[HSE06 hybrid DFT] Sr2Mg2AgP3 (space group P6_3/mmc, hexagonal): computed minimum direct energy gap = 1.57 eV
[HSE06+D3] HfSeS (space group R3m, rhombohedral): computed minimum direct energy gap = 2.36 eV, density ρ = 6.95 g/cc, energy relative to the most stable decomposition products = 14 meV atom⁻¹
[r²SCAN+rVV10] Cs2MgMnBr6 (space group Fm-3m, cubic): computed minimum direct energy gap = 3.13 eV
[r²SCAN+rVV10] CsRb2K2F5 (space group Immm, orthorhombic): computed minimum direct energy gap = 6.09 eV
[r2SCAN meta-GGA] InGeO3 (space group P-31m, trigonal): computed minimum direct energy gap = 2.61 eV
[HSE06 hybrid DFT] LiF (space group R3m, rhombohedral): computed minimum direct energy gap = 10.00 eV [experimental value: LiF (Fm-3m): band gap = 13.7 eV (single crystal, direct)]
[HSE06 hybrid DFT] KMn2SbSe (space group I4mm): computed minimum direct energy gap = 1.42 eV
[HSE06 hybrid DFT] InGaS2 (space group P6_3mc, hexagonal): computed minimum direct energy gap = 1.97 eV
[r²SCAN+rVV10] Rb2SeCl6 (space group Fm-3m): computed minimum direct energy gap = 2.82 eV
[HSE06 hybrid DFT] Li2MgSnSe4 (space group Pmn2_1, orthorhombic): computed minimum direct energy gap = 2.64 eV [experimental value: band gap = 2.62 eV (orthorhombic diamond-like, powder, 300 K, UV-vis-NIR diffuse reflectance)]
[r²SCAN+rVV10] LiInSnTe4 (space group I-4): computed minimum direct energy gap = 0.69 eV
[HSE06 hybrid DFT] YSeF (space group P6_3/mmc, hexagonal): computed minimum direct energy gap = 3.59 eV
[HSE06 hybrid DFT] Fe2Se3 (space group Cc, monoclinic): computed minimum direct energy gap = 1.70 eV
[HSE06 hybrid DFT] Sr4O3(O2) (space group R-3m, rhombohedral): computed minimum direct energy gap = 0.72 eV
[HSE06 hybrid DFT] Cs3InF6 (space group Fm-3m, cubic): computed minimum direct energy gap = 7.80 eV
[HSE06 hybrid DFT] CaYbZnBiAs (space group Cmc2_1, orthorhombic): computed minimum direct energy gap = 0.60 eV, density ρ = 6.90 g/cc, energy relative to the most stable decomposition products = 1 meV atom⁻¹